{"compound": "Rb2SnO2", "space_group": "P212121", "method": "HSE06", "calculated band gap [eV]": 3.08}
{"compound": "CsTl2BiBr6", "space_group": "P21/c", "method": "r2SCAN+rVV10", "calculated band gap [eV]": 3.38}
{"compound": "Rh2Sb3P3", "space_group": "R-3", "method": "HSE06", "calculated band gap [eV]": 0.14}
{"compound": "ReNCl₄", "space_group": "I4, No. 79", "method": "HSE06", "calculated band gap [eV]": 1.90}
{"compound": "C36 Zn₂Ta", "space_group": "P6₃/mmc, No. 194", "method": "r²SCAN", "calculated band gap [eV]": 0.00}
{"compound": "cubic perovskite TiSrO₃", "measured": "band gap = 3.2 eV (cubic perovskite)", "method": "GGA-PBE", "calculated band gap [eV]": 1.84}
{"compound": "La₂GeI₂", "space_group": "R-3m, No. 166", "method": "r2SCAN+D4", "calculated band gap [eV]": 0.64}
{"compound": "Pd₃S₄Br₂", "space_group": "C2/m, No. 12", "method": "HSE06", "calculated band gap [eV]": 1.15}
{"compound": "Hg₃Te₂Cl₂", "space_group": "I2₁3, No. 199", "measured": "band gap = 2.63 eV (295 K, absorption edge)", "method": "HSE06", "calculated band gap [eV]": 2.86}
{"compound": "PBr₄Cl", "space_group": "P-43m, No. 215", "method": "r2SCAN+D4", "calculated band gap [eV]": 2.50}
{"compound": "UMnSr₂O₆", "space_group": "R-3, No. 148", "method": "r2SCAN+U", "calculated band gap [eV]": 1.12}
{"compound": "Mn₃O₈", "space_group": "R-3m, No. 166", "method": "r2SCAN+U", "calculated band gap [eV]": 0.00}